crystal	symmetry	system	method	remark	result	experimental value
MgSnO3	Pm-3m, no. 221	-	GGA-PBE	-	lowest zone-centre optic mode frequency (negative when imaginary) -250.3 cm-1; ⟨ε∞⟩ 4.348	-
RhPt	P4/mmm, no. 123	under biaxial strain of -0.8% in the (110) plane	CHGNet 0.3.0 (machine-learned potential)	-	average volume per atom 14.9 A^3/atom	-
CuPt-ordered In0.5Ga0.5P	R3m, no. 160	-	PBE+D3(BJ)	-	average volume per atom 23.0 A^3/atom	-
HfZr2TiO8	C222, no. 21	-3% [100] uniaxial strain	MACE-MPA-0 (machine-learned potential)	-	average volume per atom 13.9 A^3/atom	-
Nb3Mo3Al2	Pmm2, no. 25	-	GGA-PBEsol	-	density of electronic states g(E) within roughly 0.2 eV on either side of the Fermi level 0.901 states/eV per atom	-
TiSiP2I2	Pm, no. 6	at a pressure of 2 GPa	r2SCAN+D3(BJ)	-	average volume per atom 24.0 A^3/atom	-
Sn2AsBr	Pmn21, no. 31	under biaxial strain of +2% in the (010) plane	rev-vdW-DF2	-	hole effective mass mh* harmonically averaged over directions 0.388 m_e; total energy per atom referenced to zero strain 3.473 meV per atom; direction-averaged in-plane stress σip (positive for tension) 0.946 GPa	-
Sn3S5Se	Cm, no. 8	-	PET-OMat-S+D3(BJ) (machine-learned potential)	-	bulk modulus B0 35 GPa	-
Hf2ZrCN2	Imm2, no. 44	-	PW91	-	calculated energy band gap 0.00 eV	-
cubic perovskite BaBiO3	-	R32 starting configuration	MACE-MPA-0 (machine-learned potential)	-	E_f -1.96 eV/atom	-
InSc2BN4	Cm	-	r²SCAN	-	calculated direct band gap 1.270 eV	-
ordered Sn0.5Ge0.5	Fmmm, no. 69	-	LAK	-	average volume per atom 25.3 A^3/atom	-
FeBr3	R-3, no. 148	under biaxial strain of +2.4% in the (0001) plane	LDA	-	average volume per atom 25.5 A^3/atom	-
ZrSeTe	-	freestanding sheet, -0.8% in-plane uniaxial strain perpendicular to the shortest lattice vector	GGA-PBEsol	-	mean nearest-neighbour distance 2.731 Å; z_max − z_min of the atomic positions 3.404 Å; minimum first-shell distance around Te 2.893 Å; longest center-to-vertex distance in the Te coordination polyhedron 2.899 Å; in-plane strain perpendicular to the loading direction 0.127 %	-
ordered Ga0.5Al0.5N	P3m1, no. 156	under biaxial strain of +2.4% in the (0001) plane	GGA-PBE	-	unit cell dimension a 3.248 Å; lattice parameter c 15.24 Å; density 4.462 g/cm³; mean nearest-neighbour distance 1.941 Å; minimum first-shell distance around Ga 1.976 Å; longest center-to-vertex distance in the Ga coordination polyhedron 1.993 Å	-
ZrSiO4	F-43m	-	PBE+U	-	average volume per atom 23.9 A^3/atom	ZrSiO4 (I41/amd): volume 10.94 Å³/atom (diffraction)
Pb2TiZrO6	P4/mmm, no. 123	-	GGA-PBE	-	average volume per atom 13.6 A^3/atom	-
TaWTe4	P-6m2, no. 187	under biaxial strain of -3% in the (0001) plane	rev-vdW-DF2	-	unit cell dimension a 3.496 Å; lattice parameter c 14.18 Å; density 9.681 g/cm³; mean nearest-neighbour distance 2.754 Å; minimum first-shell distance around W 2.731 Å; longest center-to-vertex distance in the W coordination polyhedron 2.731 Å	-
ZrSiS	P4/nmm	-1% biaxial strain in the (001) plane	MACE-MPA-0 (machine-learned potential)	-	average volume per atom 16.6 A^3/atom	unstrained ZrSiS (P4/nmm): volume 16.86 Å³/atom (diffraction)
Hf2ZrTiO8	Cm	-	GGA-PBE	-	average volume per atom 10.7 A^3/atom	-
CoBC	P-6m2, no. 187	-	MACE-MPA-0 (machine-learned potential)	-	average volume per atom 7.4 A^3/atom	-
SnTi2S6	P-3m1, no. 164	-	rev-vdW-DF2	-	average volume per atom 20.3 A^3/atom	-
CoTiO2Br2	-	freestanding sheet, -2% in-plane uniaxial strain perpendicular to the shortest lattice vector	GGA-PBEsol	-	in-plane strain perpendicular to the loading direction 0.617 %	-
Na2LiNbO4	P-6m2, no. 187	-	GGA-PBE	doubtful	density of electronic states g(E) within roughly 0.2 eV on either side of the Fermi level 0.462 states/eV per atom	-
ScAgSe2	R3m, no. 160	-	GGA-PBE	-	hole effective mass mh* harmonically averaged over directions 0.325 m_e	-
CeCuSiH	P-3m1, no. 164	-	r²SCAN	-	average volume per atom 15.0 A^3/atom	-
ordered ZnS0.5Se0.5	Cm, no. 8	-	r²SCAN	-	density 4.754 g/cm³; mean nearest-neighbour distance 2.365 Å; unit cell dimension a 14.48 Å; b-axis length 3.902 Å; lattice parameter c 9.315 Å; β (conventional cell) 105.7 °	-
CrCoSeTe	P3m1, no. 156	-	MACE-MPA-0 (machine-learned potential)	-	GH 26.09 GPa; VRH Young's modulus 70.14 GPa; elastic constant C11 115.3 GPa; elastic constant C12 63.01 GPa; elastic constant C13 53.35 GPa; elastic constant C33 106.5 GPa	-
Al5P3As2	I-4m2	-	r²SCAN	-	static k value 9.8	-
NbO2	I41/amd, no. 141	under biaxial strain of +1.5% in the (001) plane	r²SCAN	-	density of electronic states g(E) within roughly 0.2 eV on either side of the Fermi level 0.260 states/eV per atom	-
Pt3CoGeSi3	Pm, no. 6	-	r²SCAN	-	density of electronic states g(E) within roughly 0.2 eV on either side of the Fermi level 0.271 states/eV per atom	-
Ta2Nb3C2N3	Amm2, no. 38	-	LDA	-	density of electronic states g(E) within roughly 0.2 eV on either side of the Fermi level 0.471 states/eV per atom	-